Computed values

Crystal & Symmetry & Case & Functional & Remark & Calculated largest E_g near the Fermi energy [eV] & Calculated ε(lowest unoccupied) − ε(highest occupied) [eV] & lab value \\
\hline
ordered Mg₀.₂Cd₀.₄Zn₀.₄O & Cm & Ga replacing Cd (site 1 of 2), sublattice concentration 1/10 & DFT (PBEsol) & - & 0.390 & 0.000 & - \\
Na₂PdS₂ & Cmc2₁ & - & HISS+SOC & - & 2.593 & 2.593 & - \\
Bi₂Ge₂Te₅ & R3m & - & optPBE-vdW & - & 0.305 & 0.305 & - \\
CuMoO₄-III & P1̄ & Hf replacing Cu, sublattice concentration 1/4 & r2SCAN+rVV10 & not the ground state & 0.509 & 0.000 & - \\
BN & F4̄3m & Cl replacing N, sublattice concentration 1/16 & HSE06 hybrid DFT & - & 3.388 & 0.000 & undoped BN (zincblende, F-43m): band gap 6.4 eV (300 K, indirect) \\
Cd7S5Se2 & I-4m2 & Sb substituting for Se, 1 in 4 & HSE06 hybrid DFT & - & 0.852 & 0.000 & - \\
ordered Cd₀.₆Zn₀.₄Se₀.₂Te₀.₈ & R3m & neutral Zn vacancy (site 1 of 2), supercell of 40 atoms & DFT-LDA & - & 0.342 & 0.000 & - \\
H₆K₃Re & Fm3̄m & Rb replacing K (6-fold site), sublattice concentration 1/12 & r2SCAN0 & doubtful & 2.391 & 2.391 & - \\
Cu₂HgS₄Si & Pmn2₁ & - & SCAN & - & 0.664 & 0.664 & - \\
Mo₂RuTe₄ & P1 & neutral Te vacancy (site 3 of 8), supercell of 28 atoms & TASK & - & 0.209 & 0.207 & - \\
ordered WSe₁.₅Te₀.₅ & P2/m & I replacing Te, sublattice concentration 1/4 & HSE06+D3(BJ) & - & 0.893 & 0.000 & - \\
Br₆K₂Te & P2₁/c & Cl replacing Br (site 1 of 3), 8.33% Cl substitution & evGW0@r2SCAN & - & 4.316 & 4.316 & undoped Br6K2Te (P21/c): optical gap 2.17 eV (optical) \\